DFT results

InGaAl2P2SbAs (Cm), -3% biaxial strain in the (010) plane, other dimensions held / r²SCAN / strain energy per atom: 25.16 meV atom⁻¹ / average of the two in-plane principal stresses (tension taken as positive): -5.796 GPa
Mg2Cd3S4Te (R3m) / PET-OMat-S (machine-learned potential) / Voigt–Reuss–Hill shear modulus: 16.13 GPa / E_VRH: 43.49 GPa / C11: 74.09 GPa / C12: 36.03 GPa / C13: 31.98 GPa / C33: 82.63 GPa
SnPt3S8 (C2/m), biaxially strained by +1.2% in the (100) plane / r2SCAN+rVV10 / electron effective mass: 0.42 m_0
In3GaAs4 (Amm2), biaxially strained by +4.5% in the (001) plane / GGA-PBEsol / a-axis length: 4.426 angstrom / b-axis length: 10.93 angstrom / lattice constant c: 9.790 angstrom / density ρ: 5.007 g/cc / mean NN distance: 2.597 angstrom / minimum first-shell distance around As: 2.536 angstrom
La3CuO6 (P2/m) / vdW-DF2 / cell volume per atom: 16 Å³/atom
CrP2Se6 (R3), +3% biaxial (0001) strain at constant perpendicular cell length / PBEsol+DMFT / calculated band gap: 0.0 eV
ZrV2Se4 (Cm) / MACE-MPA-0 (machine-learned potential) / E_f: -0.9 eV atom⁻¹
Ag7Cu3 (C2/m) / EAM (force field) / Voigt–Reuss–Hill shear modulus: 30.20 GPa / E_VRH: 83.33 GPa / Poisson's ratio νH in the Hill approximation: 0.380 / vL (polycrystal): 3.920 km/s / polycrystalline transverse sound velocity: 1.728 km/s / Debye temperature (elastic): 232.8 K
PtNi7 (Cmmm) / MEAM (force field) / Voigt–Reuss–Hill shear modulus: 89.27 GPa / E_VRH: 232.4 GPa / Poisson's ratio νH in the Hill approximation: 0.302 / vL (polycrystal): 5.351 km/s / polycrystalline transverse sound velocity: 2.850 km/s / Debye temperature (elastic): 420.7 K
copper metasilicate (Pmma) / HSE06+D3(BJ) (remark: not the ground state) / calculated band gap: 3.8 eV [lab value: CuSiO3 (dehydrated dioptase, R-3): band gap 3.52 eV (powder, 300 K, UV-VIS reflectance)]
Sn2Hg2SSeTe2 (R3m) / GGA-PBEsol / calculated band gap: 0.0 eV
La2STeH2 (P-3m1), +1% uniaxial strain along [1-100] / PBEsol+D3(BJ) / calculated lowest direct bandgap: 1.718 eV